Simulation summary

EuCu2Sn2 (space group #12) was studied in r2SCAN, where its enthalpy of formation equals -0.40 eV atom⁻¹. A neutral Se vacancy in SrGaAlSe4 (space group #125) (at the Se-rich extreme) was studied in r²SCAN+rVV10, where its formation energy of the unrelaxed defect equals 3.77 eV and its variation of the total magnetic moment equals 0.0 Bohr magnetons. Within r2SCAN, the (001) surface of Ru2O5 (space group C2/c) (ending in O over O and Ru) is found to have a mean tensile surface stress (τ_11 + τ_22)/2 of -0.7 N/m. F_i migration in BAs (zinc-blende, charge state -1) was studied in RPA+ on r²SCAN's orbitals (remark: this method missed its lab check), where its 3D migration barrier equals 0.89 eV. Within HSE06, the (210) surface plane of Cd4BeTe5 (space group #82) (outermost layer Te, subsurface Cd4BeTe3, from the bulk band edges) is found to have an electron affinity of 3.75 eV. Sn2Cl3F (space group #12) was studied in r²SCAN+rVV10, where its E_exf equals 16.3 meV/Å², its energy of exfoliation equals 44 meV atom⁻¹ and its monolayer ionization energy equals 6.93 eV. The (20-1) surface plane of Ba3Cd2As4 (space group #12) (outermost layer a half-occupied layer of Ba, subsurface As) was studied in r²SCAN+rVV10, where its surface formation energy equals 0.63 J/m^2. Within r²SCAN on a learned potential's paths, In migration by the vacancy mechanism in InVO4 (space group Cmcm) (charge: 3, path: the easiest that leads in all three directions) is found to have a migration energy for three-dimensional diffusion of 3.40 eV. Within r²SCAN+rVV10 with HSE06 band edges, C on the P site in orthorhombic SiP (space group #36) (Wyck. 4a, frac. coords. 0 0.11 0.35, most defect-favoring growth limit) is found to have a defect formation energy at mid-gap of 1.98 eV. An O vacancy in ordered Hf0.75Zr0.25O2 (space group #1) (Wyckoff position 1a (0.34, 0.64, 0.6)) was studied in r²SCAN with HSE06 band edges (remark: further charges may be stable), where its transition level ε(2+/+) measured from the VBM equals 3.52 eV, its transition level ε(2+/+) measured down from the CBM equals 2.26 eV, its transition level ε(+/0) measured from the VBM equals 4.04 eV and its transition level ε(+/0) measured down from the CBM equals 1.74 eV. Within r²SCAN with HSE06 band edges, N on O's site in perovskite YGaO3 (space group Pnma) (site 8d at 0.2 0.55 0.7, in the growth that favours it most) (remark: further charges may be stable) is found to have a defect formation energy at mid-gap of 2.25 eV. O on P's site in Sr3ScP3 (space group P21/c) (site 4e at 0.38 0.08 0.66, in the growth that favours it most) was studied in r²SCAN+rVV10 with HSE06 band edges, where its defect formation energy ΔH_D,q (q = +1, E_F = E_V) equals -0.50 eV and its defect formation energy ΔH_D,q (q = 0, E_F = E_V) equals 1.44 eV. A H interstitial defect in AuGaS2 (space group #9) (in the growth limit that most favours this defect) was studied in r²SCAN with HSE06 band edges (remark: further charges may be stable), where its defect formation energy at mid-gap equals 1.71 eV. Within HSE06, the (100) surface plane of Tutton salt Rb2Ni(SeO4)2·6H2O (outermost layer O, subsurface O and RbH3, from the bulk band edges) is found to have an electron affinity of 2.14 eV. Within r2SCAN, the (010) surface of CrFeCoGe (space group Imm2) (ending in CrFeCoGe over CrFeCoGe) is found to have a WF of 4.81 eV. Within r2SCAN, the (101) surface of RbHg2 (space group Imma) (ending in 2 Hg over Rb) is found to have a mean tensile surface stress (τ_11 + τ_22)/2 of -0.1 N/m. N on the O site next to Al on the Ga site in β-Ga2O3 (space group #12) was studied in PBE0, where its transition level ε(+/0) measured from the VBM equals 2.02 eV and its transition level ε(0/-) measured from the VBM equals 2.93 eV. The (121) surface plane of orthorhombic perovskite SmNiO3 (outermost layer O, subsurface 4 O and 2 Sm) was studied in r2SCAN, where its surface formation energy equals 1.72 J/m^2. A self-trapped hole (STH) in BaCuScS3 (space group #63) was studied in r2SCAN (remark: no self-trapped carrier was found), where its polaron self-trapping energy equals 0.00 eV. Mg on the Zn site next to Ga on the Zn site in ZnO was studied in r2SCAN, where its lowest energy found at a separation of 4.56 Å relative to the nearest-neighbor pair (charge state +1) equals -0.02 eV. Within r²SCAN with HSE06 band edges, O on F's site in Na3Ag3W2O6F6 (space group R-3) (in equilibrium with the phases into which the crystal would decompose) (remark: further charges may be stable) is found to have a defect formation energy ΔH_D,q (q = 0, E_F = E_V) of 1.10 eV and a defect formation energy ΔH_D,q (q = -1, E_F = E_V) of 2.38 eV. Within r²SCAN+rVV10 with HSE06 band edges, Te vacancy in Cd5TeS4 (space group I-4m2) (in the growth that favours it most) is found to have a defect formation energy ΔH_D,q (q = +2, E_F = E_V) of -0.10 eV, a defect formation energy ΔH_D,q (q = +1, E_F = E_V) of 0.69 eV and a defect formation energy ΔH_D,q (q = 0, E_F = E_V) of 1.13 eV. The (10-1) surface plane of La4PtTe2S (space group #10) (outermost layer La, subsurface PtTe and, on the other side, outermost layer La2TeS, subsurface La) was studied in r²SCAN+rVV10, where its average surface energy equals 0.74 J/m^2 and its directionally averaged mean tensile surface stress f equals 0.9 N/m. Within r2SCAN, Y3Ni4B4C3 (space group #139) is found to have a V/N of 11.5 Å^3/atom. As measured, Y3Ni4B4C3 (I4/mmm) has a volume of 11.59 Å³/atom (diffraction). Within r2SCAN, W on the In site next to Mg on the In site in bixbyite In2O3 is found to have a complex binding energy (isolated defects minus complex) for Mg_In′ + W_In••• → (Mg_In-W_In)•• of 1.27 eV. O on S's site in BiAl2S4 (space group P4/nnc) was studied in HSE06, where its transition level ε(4+/0) measured from the VBM equals 0.59 eV and its transition level ε(4+/0) measured down from the CBM equals 2.79 eV. Within r²SCAN with HSE06 band edges, Si on the B site in hexagonal Mg3BN3 is found to have a number of unpaired electrons in the +1 charge state of 0.00, a number of unpaired electrons in the 0 charge state of 1 and a number of unpaired electrons in the -1 charge state of 0.00. Within r2SCAN, a random solid solution of MgMo0.5W0.5O4 (space group #13) is found to have a V/N of 10.9 Å^3/atom. NaSbBr4 (space group #15) was studied in r²SCAN+rVV10, where its enthalpy of formation equals -1.02 eV atom⁻¹. Within HSE06, F on the O site in BaW2TeO9 (space group #4) (Wyckoff position 2a (0.01, 0.14, 0.7)) is found to have a transition level ε(+/0) measured from the VBM of 3.89 eV, a transition level ε(+/0) measured down from the CBM of 0.72 eV, a transition level ε(0/-) measured from the VBM of 3.94 eV and a transition level ε(0/-) measured down from the CBM of 0.67 eV. Mg on the Sm site in CsSmSiS4 (space group #19) was studied in r²SCAN+rVV10 with HSE06 band edges (remark: 4f levels left out), where its transition level ε(+/-) measured from the VBM equals 1.14 eV and its transition level ε(+/-) measured down from the CBM equals 2.68 eV. The (102) surface plane of shimazakiite-4O (Ca2B2O5) (outermost layer O (out of CaBO2), subsurface Ca (out of CaO), BO, O (out of CaO), CaBO (out of CaBO2) and CaO2, from the bulk band edges) was studied in HSE06, where its electron affinity equals -0.04 eV.